Computed values

1. FeGeSi in Ima2, No. 46: PET-OMat-S (machine-learned potential) V/N 13.5 Å3/atom
2. Nb₂CO in P-6m2, No. 187, under +4.5% shear between [11-20] and [1-100]: GGA-PBE calculated E_gap 0.00 eV
3. orthorhombic tridymite (silica) in C222₁, No. 20, (100) biaxial strain, ε_∥ = -2.4%, ε_⊥ = 0: PET-OMat-S (machine-learned potential) strain energy 5.604 meV/atom, ⟨σ_∥⟩ (tension positive) -2.433 GPa
4. silver antimony selenide in R-3m, No. 166: GGA-PBEsol average DOS within approximately ±0.2 eV of the Fermi level 0.153 states/eV per atom, Fermi-surface average of v_F 5.045 10⁵ m/s
5. HgSnBi₂ in R3m, No. 160: GGA-PBE formation energy from the elements 0.12 eV/atom
6. Zr3GeO8 in C2/m: GGA-PBE formation energy from the elements -2.91 eV/atom
7. GeHf₅N₈ in Pm, No. 6: HSE calculated smallest direct gap 2.554 eV
8. TiW in P4/mmm, No. 123: GGA-PBEsol a-axis length 2.643 Å, lattice parameter c 4.573 Å, density 12.04 g cm⁻³, mean nearest-neighbour (NN) spacing 2.643 Å
9. ordered WSe₁.₅Te₀.₅, free-standing 2D crystal: GGA-PBE calculated E_gap 1.40 eV
10. Te₈O in C2, No. 5: GGA-PBEsol B_0 35 GPa
11. ordered Na₀.₅Li₀.₅Te in P6₃/mmc, No. 194: LDA formation energy from the elements -0.70 eV/atom
12. Cu2SbBr in P3m1: PET-OMat-S (machine-learned potential) B_0 46 GPa
13. Fe₆Co₆PtNi in P4mm, No. 99: GGA-PBE formation energy from the elements -0.04 eV/atom
14. ordered Mg₀.₅Zn₀.₅O in P3m1, No. 156: vdW-DF-cx V/N 9.6 Å3/atom
15. LiScCoH₅ in P4/nmm, No. 129, +1.5% equibiaxial strain in (001): GGA-PBE (remark: doubtful) lowest zone-centre optic mode frequency (negative when imaginary) 107.9 cm^-1
16. ordered Sr₂Hg₀.₅Cd₀.₅Ge in R-3m, No. 166: PW91 (remark: doubtful: it includes the strain energy of another functional's geometry) formation energy from the elements -0.51 eV/atom
17. antifluorite rubidium sulfide, at 1.5 GPa: GW (G₀W₀@LDA) calculated E_gap 3.67 eV
18. mercurous sulfate in P2/c, No. 13: vdW-DF2 V/N 18.1 Å3/atom; vs experiment: volume 16.59 Å³/atom (295 K, diffraction)
19. Ga₂SbCl in P-6m2, No. 187: r2SCAN+rVV10 average DOS within approximately ±0.2 eV of the Fermi level 0.235 states/eV per atom
20. cadmium chloride, free-standing 2D crystal, uniaxially strained in-plane by +1%, normal to a shortest lattice vector: LDA calculated E_gap 3.84 eV
21. L12 trinickel aluminide: r²SCAN average DOS within approximately ±0.2 eV of the Fermi level 0.543 states/eV per atom, Fermi-surface average of v_F 3.268 10⁵ m/s, degree of spin polarisation around E_F -61.05 %, highest spin magnetic moment among all atomic sites 0.373 Bohr magnetons; vs experiment: ordered moment 0.075 μB (cubic Cu3Au type (L1_2), for Ni, magnetisation)
22. La₃NbO₇ in Cmcm, No. 63, under uniaxial strain of +1.2% in the [100] direction: LDA V/N 14.3 Å3/atom; vs experiment: unstrained La3NbO7 (Cmcm): volume 15.01 Å³/atom (diffraction)
23. Co2SiO4 in Fd-3m, at 4 GPa: GGA-PBE a-axis length 8.105 Å, density 5.238 g cm⁻³, mean nearest-neighbour (NN) spacing 1.778 Å, minimum first-shell coordination distance d_min of Si 1.655 Å, maximum first-shell bond length around silicon 1.655 Å, (V − V_0)/V_0 -1.899 %; vs experiment: Co2SiO4 (spinel, Fd-3m) at ambient pressure: density 5.17 g/cm³; Co2SiO4 (γ (spinel), Fd-3m) at ambient pressure: a = 8.139 Å (296 K, X-ray diffraction)
24. fluorite-type CoSi2 in Fm-3m, +1% biaxial strain in the (001) plane, other dimensions held: MACE-MPA-0 (machine-learned potential) strain energy 3.219 meV/atom, ⟨σ_∥⟩ (tension positive) 3.849 GPa
25. CoVO₂F₄ in P3₁, No. 144: r²SCAN calculated E_CBM − E_VBM over the mesh k-points only (may exceed the true E_g, taken as 0 if below 0.1 eV) 1.19 eV
26. trigonal tellurium in P3₂21, No. 154: r²SCAN B_0 16 GPa; vs experiment: bulk modulus 22 GPa (trigonal)
27. AlCo in Pm-3m, on the lattice of TiCo: PET-OMat-S (machine-learned potential) B_0 98 GPa; vs experiment: unstrained AlCo (Pm-3m): bulk modulus 162 GPa
28. CdSnSi2O6 in C2/c, -1.2% biaxial strain in the (001) plane: HSE06@PBE calculated E_gap 4.22 eV
29. Ba₃ScFeO₆ in R-3c, No. 167: PBE+U highest spin magnetic moment among all atomic sites 4.230 Bohr magnetons
30. ordered Ge₀.₈₇₅Si₀.₁₂₅ in P3m1, No. 156: GFN1-xTB (tight binding) lowest zone-centre optic mode frequency (negative when imaginary) 42.30 cm^-1
31. bismuth vanadate in P-4m2, No. 115: GGA-PBE average DOS within approximately ±0.2 eV of the Fermi level 0.304 states/eV per atom
32. TiAl₂ in I4₁/amd, No. 141, at 4 GPa: GGA-PBE a-axis length 3.921 Å, lattice parameter c 24.04 Å, density 3.659 g cm⁻³, mean nearest-neighbour (NN) spacing 2.709 Å, average Ti-site bond length (12 nearest neighbors) 2.804 Å; vs experiment: TiAl2 (I41/amd) at ambient pressure: a = 3.971, c = 24.313 Å (powder, X-ray diffraction), density 3.512 g/cm³ (X-ray density)